Calculated properties

cubic Ba4Zr3TeO12 (space group No. 229) by r²SCAN → volume 15.2 A^3/atom
Heusler Co2HfSn by r²SCAN → volume 15.1 A^3/atom; vs experimental value: volume = 15.03 Å³/atom (diffraction)
Cu(CO2)(BF4) (space group C2) by r2SCAN+U+rVV10 → volume 15.4 A^3/atom
orthorhombic NiMnPt2O6 (space group No. 65) by r2SCAN+U → volume 10.9 A^3/atom
hexagonal YSc2Ti3B12 (space group No. 191) by r²SCAN → volume 9.5 A^3/atom
tetragonal Ti2C (space group No. 136) by r²SCAN → volume 13.1 A^3/atom
cubic La3Au3Sb4 (space group No. 220) by r²SCAN → volume 26.6 A^3/atom
tetragonal W6Mo4Tc3Al (space group No. 123) by PBEsol → volume 15.1 A^3/atom